Task: estimate the rVV10 result for Cu3PO4 (No. 164).
Answer: energy of formation -1.20 eV per atom

Task: estimate the PBEsol result for YCu4Al (F-43m) (on the lattice of ScCu4Al).
Answer: density of states within about 0.2 eV of the Fermi level 0.155 states/eV per atom, Drude plasma energy (mean over directions) 1.631 eV and resistivity times mean free path, ρλ (mean over directions) 68.71 10⁻¹⁶ Ω m²

Q: What does TM give for Sn5SSe3Te (No. 160) (same cell size and shape as Ge5SSe3Te)?
A: The density of states within about 0.2 eV of the Fermi level is 0.185 states/eV per atom.

Q: What does LMBJ give for Mg3Zn2O5 (No. 166) (P = 4 GPa)?
A: The theoretical band gap is 5.15 eV.

Task: estimate the r2SCAN result for MnFe2Pt (I4/mmm) (remark: not the ground state; without LO-TO splitting).
Answer: top optical phonon 273 cm⁻¹

Task: estimate the PBEsol result for zircon-type ZrSiO4.
Answer: volume 10.9 Å³ per atom
As measured, it has a volume of 10.97 Å³/atom (diffraction).

Task: estimate the r2SCAN result for NaVNiAs2 (I-4m2).
Answer: volume 18.6 Å³ per atom

Task: estimate the r2SCAN+D3(BJ) result for BaZnSi (No. 187).
Answer: volume 26.2 Å³ per atom
Experiment gives BaZnSi (P63/mmc) a volume of 26.90 Å³/atom (diffraction).

Task: estimate the HSE06 result for Ca2PtAuP2 (No. 187).
Answer: density of states within about 0.2 eV of the Fermi level 0.164 states/eV per atom

Task: estimate the HSE06 result for ilmenite-type ZnSnO3 (R-3) (+3.6% uniaxial strain along [0001]).
Answer: theoretical smallest direct gap 3.381 eV, energy relative to the unstrained cell 8.386 meV/atom and uniaxial stress, positive in tension 6.532 GPa
Experimentally, unstrained ZnSnO3 (R-3) has an optical gap of 3.7 eV (at an unstated temperature, by optical absorption).

Q: What does HSE06 give for Cs2NaZnF6 (No. 225) (P = 16 GPa) (remark: doubtful: the average over energy may be far from the value at the Fermi level itself, and can even change the other way)?
A: The density of states within about 0.2 eV of the Fermi level is 0.829 states/eV per atom.

Task: estimate the r2SCAN result for Ti5Ir (Cmmm).
Answer: density of states within about 0.2 eV of the Fermi level 1.229 states/eV per atom

Task: estimate the rSCAN result for LaFClI (No. 160) ((0001)-plane biaxial strain: +1.5%).
Answer: theoretical band gap 3.41 eV

Q: What does PBEsol give for Ba3LaY3O9 (R3)?
A: The shear modulus (Hill average) is 41.44 GPa, the Young's modulus (Hill average) is 110.3 GPa, the elastic constant C11 is 173.8 GPa, the elastic constant C12 is 88.50 GPa, the elastic constant C13 is 65.55 GPa and the elastic constant C33 is 191.9 GPa.

Task: estimate the SG4 result for RbYSe2 (No. 160).
Answer: volume 29.8 Å³ per atom

Task: estimate the PET-OMat-S (machine-learned potential) result for Ag2ZnSiS4 (No. 31) ((001)-plane biaxial strain: -1%).
Answer: energy relative to the unstrained cell 1.376 meV/atom and mean in-plane stress, positive in tension -1.064 GPa

Q: What does HSE12s give for Ti2O (Pnnm)?
A: The theoretical band gap is 0.00 eV.

Q: What does r2SCAN give for CuAl3As2Se2 (P-4m2)?
A: The volume is 22.2 Å³ per atom.

Task: estimate the r2SCAN+SOC result for Ta2VC2Si (No. 107).
Answer: energy of formation -0.39 eV per atom

Task: estimate the MACE-MPA-0+D3(BJ) (machine-learned potential) result for ZrSn2S2Se4 (No. 156) (under uniaxial strain of +2.4% in the [0001] direction).
Answer: energy relative to the unstrained cell 1.303 meV/atom and uniaxial stress, positive in tension 0.701 GPa

Q: What does r2SCAN give for KAuGe2 (No. 123)?
A: The hole mass (harmonic mean over directions) is 0.468 m_e.

Q: What does PET-OMat-S (machine-learned potential) give for LuCoIrGe2 (I-4m2) (+0.75% biaxial strain in the (001) plane)?
A: The volume is 16.7 Å³ per atom.

Task: estimate the HSE06 result for AlSb3S2Se4 (No. 8).
Answer: theoretical smallest direct gap 1.999 eV

Task: estimate the r2SCAN+D3(BJ) result for CsKScBiS4 (P2/m).
Answer: static permittivity 19.7

Q: What does optPBE-vdW give for CuAlSeS (No. 6)?
A: The energy of formation is -0.71 eV per atom.

Task: estimate the LDA (VWN) result for RuCo3Ni2 (P3m1).
Answer: net moment 0.94 μB per atom

Q: What does r2SCAN give for Ti2Ge3C5 (No. 160) (remark: doubtful)?
A: The lattice thermal conductivity along the c axis at 300 K is 42.88 W/(m K).

Q: What does r2SCAN give for Cs2KInBr4 (No. 10) (P = 3 GPa)?
A: The mean electronic relative permittivity is 3.276 and the long-wavelength refractive index (mean over directions) is 1.810.

Task: estimate the HSE06 result for RuPt (No. 123) ([100]–[001] shear strain: +2.25%).
Answer: density of states within about 0.2 eV of the Fermi level 1.041 states/eV per atom, mean Fermi velocity 5.993 10⁵ m/s, energy relative to the unstrained cell 4.881 meV/atom and shear stress 4.959 GPa

Q: What does rev-vdW-DF2 give for AgCuHgPbTe4 (I-4) (remark: doubtful: it includes the strain energy of another functional's geometry)?
A: The energy of formation is -0.04 eV per atom.

Q: What does HISS give for MgCaTe2 (No. 123)?
A: The theoretical smallest direct gap is 1.803 eV, the hole mass (harmonic mean over directions) is 0.299 m_e, the shear modulus (Hill average) is 28.62 GPa, the Young's modulus (Hill average) is 70.72 GPa, the elastic constant C11 is 81.83 GPa and the elastic constant C12 is 30.65 GPa.

Q: What does PET-OMat-S (machine-learned potential) give for CoNiAl2 (No. 26)?
A: The energy of formation is -0.46 eV per atom.